DFT-LDA run on lithium tantalum niobium oxide Li4TaNb3O12 (R3) (remark: doubtful: it includes the strain energy of another functional's geometry) finished: formation energy per atom = -3.0 eV/atom
SevenNet-l3i5+D3(BJ) (machine-learned potential) run on tetragonal SrTiO3 (I4/mcm) finished: average volume per atom = 12 Å3/atom [experiment: volume = 11.84 Å³/atom (diffraction)]
PBE+D3(BJ) run on sodium zinc arsenide NaZnAs (P4/nmm), (100)-oriented surface, film thickness 10.3 Å finished: electron affinity (EA) = 3.5 eV
DFT-LDA run on hafnium telluride HfTe2 (C2/m) finished: average volume per atom = 28 Å3/atom
r²SCAN run on AlN (Fm-3m), (001) surface, 8.1 Å film finished: electron affinity (EA) = 1.1 eV [experiment: AlN (phase not stated): electron affinity = 1.9 eV (clean surface, approximate)]
HSE06@PBE run on MoTe4Br (P-1), 2D sheet, N = 2 layers finished: calculated E_g^dir = 1.398 eV
HSE run on CdHgSSe (R3m), (11-20) surface, 4.3 Å film finished: calculated E_g^dir = 2.378 eV
PET-OMAD-S+D3(BJ) (machine-learned potential) run on HfSnS2Se2 (Pm) finished: formation energy per atom = -0.9 eV/atom
DFT-LDA run on barium cadmium antimonide BaCd2Sb2, thin (10-11)-oriented layer, thickness ≈ 7 Å, indices referred to the ordered cell finished: IP = 4.0 eV
LDA+SOC run on WSSe (R3m), 2D sheet, N = 4 layers (remark: doubtful) finished: electron work function = 5.9 eV
GGA-PBE run on scandium niobium boride ScNbB2 (Pmn21), neutral scandium-site vacancy, 32 atoms/cell finished: average displacement of first-nearest-neighbor atoms away from the defect site = 0.050 Å, maximum host-atom displacement Δr_max = 0.124 Å
GGA-PBE run on BiAlO3 (C2/m) finished: calculated E_g^dir = 1.546 eV
GGA-PBE run on NbPS (Immm), neutral lithium at an interstitial site, 30 atoms/cell finished: mean density of states in a window of roughly ±0.4 eV centred on E_F = 0.511 states/eV per atom
r²SCAN run on magnesium zinc oxide Mg3ZnO4 (Pm-3m) finished: calculated largest gap near E_F = 2.828 eV, calculated gap between the highest occupied and lowest unoccupied levels = 2.828 eV
optB86b-vdW run on LiAsSe2 (C2/m), (110) surface, 5.4 Å film finished: electron affinity (EA) = 4.8 eV
GGA-PBEsol run on indium phosphide InP, (110)-oriented surface, film thickness 10.4 Å finished: electron affinity (EA) = 4.2 eV [experiment: electron affinity = 4.4 eV ((110) face, derived from the photoelectric threshold)]